Computed values

| Formula | Symmetry | System | Functional | Remark | Result | experiment |
|---|---|---|---|---|---|---|
| 3R-molybdenum(IV) selenide | #160 | sheet, layer number N = 1 | SCAN | - | E_vac − E_VBM 5.53 eV | - |
| orthorhombic TiGeSi(100) surface | #43 | film 3.7 angstroms in thickness | PBE | - | surface energy per unit area 1.56 J/m^2 | - |
| orthorhombic LaSO(110) surface | #64 | film 5.4 angstroms in thickness | PBE | - | conduction band minimum below the vacuum level 1.78 eV | - |
| monoclinic LaYTa2O8 | #3 | - | PBEsol | - | calculated E_gap 3.94 eV | - |
| B4 magnesium selenide(11-20) surface | - | film 10.5 angstroms in thickness | PBEsol | - | conduction band minimum below the vacuum level 3.50 eV | - |
| nickeline (NiAs) | P63/mmc | (11-20) surface, 3.6 Å film | vdW-DF-cx | - | E_vac − E_F 4.74 eV | - |
| cubic trisodium antimonate | #218 | germanium substitutional on antimony (Ge_Sb), 1 out of 4 | r2SCAN | - | unit-cell parameter a 6.165 angstrom; mean dopant-site bond length (CN = 4) 1.769 angstrom; relative change in volume per atom -1.475 % | - |
| InAl5N6 | R3 | neutral Al vacancy (site 2 of 3), 24-atom cell | LAK | - | net spin magnetization integrated over the cell 3 μ_B; largest atomic spin magnetic moment 0.599 μ_B | - |
| trigonal ZrSiC2 | #156 | neutral carbon vacancy (V_C) (next to 4 Zr), 32-atom cell, μ_i = μ_i(pure element) | MACE-MPA-0+D3(BJ) (machine-learned potential) | - | energy of formation -0.01 eV | - |
| monoclinic Sn4Si3Ge5 | #8 | - | PBEsol | - | average distance d_avg from Si to the 4 nearest atoms 2.496 angstrom; average distance d_avg from Ge to the 4 nearest atoms 2.539 angstrom | - |
| hexagonal cadmium monosulfide(10-10) surface | #194 | film 13.2 angstroms in thickness | r2SCAN | - | calculated E_gap 1.00 eV | bulk CdS (hexagonal, P63mc): band gap 2.53 eV |
| trigonal LaAl2Pb2 | #164 | neutral aluminum antisite on the lead site (Al_Pb), 30-atom host supercell | PBE | - | DOS within ~0.4 eV of E_F 0.484 states/eV per atom | - |
| FeSb2 | - | (010) film, about 13 Å thick, with Sn for the outermost Sb | PBEsol | doubtful | net magnetization 0.24 μ_B/atom | - |
| monoclinic YSc2Al3N6 | #8 | neutral aluminum vacancy (V_Al) (6-fold site), 24-atom host supercell | revPBE | - | net spin magnetization integrated over the cell 0.999 μ_B; largest atomic spin magnetic moment 0.287 μ_B | - |
| rhombohedral Sn3Ge5 | #146 | aluminum substitutional on germanium (Al_Ge) (next to 4 Ge), 1 out of 20 | PBE | - | unit-cell parameter a 10.45 angstrom; lattice constant c 6.494 angstrom; mean dopant-site bond length (CN = 4) 2.593 angstrom; relative change in volume per atom 0.817 % | - |
| tetragonal MgZnBiSbN4 | #119 | - | r2SCAN | doubtful: it includes the strain energy of another functional's geometry | mixing enthalpy with respect to I-4m2 Mg2BiSbN4 and I-4m2 Zn2BiSbN4 -5.097 meV/atom | - |
| Rb2KTaO8 | I-42m | neutral Rb vacancy, 24-atom cell, from the pure elements | r2SCAN | doubtful: it includes the strain energy of another functional's geometry | energy of formation 4.58 eV | - |
| stannite CZGeSe | #121 | - | PBEsol | - | unit-cell parameter a 5.569 angstrom; lattice constant c 11.07 angstrom | a = 5.61, c = 11.047 Å (stannite, 300 K) |
| orthorhombic MnFe3F8 | #65 | neutral manganese antisite on the iron site (Mn_Fe) (site 1 of 2), 24-atom cell, μ_i = μ_i(pure element) | PBEsol | not the ground state | energy of formation -1.08 eV | - |
| MnIrB4 | Pmm2 | (110) surface, 7.3 Å film | PBE | doubtful | average nearest-neighbor distance 1.847 angstrom; film thickness (nucleus to nucleus) 5.544 angstrom; shortest interatomic distance 1.676 angstrom | - |
| orthorhombic IrPtO4 | #65 | - | PBE | - | ΔE_f -0.59 eV/atom | - |
| Ni3Fe | Pmmn | (100) surface, 8.0 Å film | PBEsol | - | surface energy per unit area 2.36 J/m^2 | - |
| trigonal In3Ga2AlN6 | #156 | germanium substitutional on indium (Ge_In) (site 3 of 3), 1 out of 9 | LDA | doubtful: it includes the strain energy of another functional's geometry | ΔE_sub -0.69 eV | - |
| CoNiSi2 | - | (010) film, thickness t ≈ 12 Å (ordered-cell indices), Ru substitution at the outermost Co sites | PBEsol | - | E_vac − E_F 4.33 eV | - |
| monoclinic Ag10P2S8I3Cl | #8 | - | WC | - | CBM effective mass 0.19 m0 | - |
| orthorhombic Sn2SSe | #26 | sheet, 2-layer slab | LDA | - | calculated E_g (direct) 1.038 eV | - |
| rhombohedral Ba2LaRuO6 | #148 | - | PBE | - | unit-cell parameter a 6.127 angstrom; lattice constant c 14.81 angstrom | - |
| cubic CaTiO3 | Pm-3m | - | PBE | - | bulk modulus B_0 177 GPa | CaTiO3 (orthorhombic perovskite, Pnma): bulk modulus 170.9 GPa (single crystal, single-crystal XRD equation of state) |
| SeS2 | C2 | - | r²SCAN+rVV10 | - | average volume per atom 25.4 A^3/atom | - |
| tetragonal zirconium titanate | #88 | - | MACE-MPA-0 (machine-learned potential) | - | average volume per atom 11.2 A^3/atom | - |
| tetragonal AuAg9In2 | #123 | - | r2SCAN | - | unit-cell parameter a 4.183 angstrom; lattice constant c 12.37 angstrom | - |
| monoclinic Cd5S3Se2 | #8 | - | PBE0 | - | calculated largest eigenvalue gap in the neighborhood of the Fermi level 2.363 eV; calculated energy separation between the highest filled and lowest empty states 2.363 eV | - |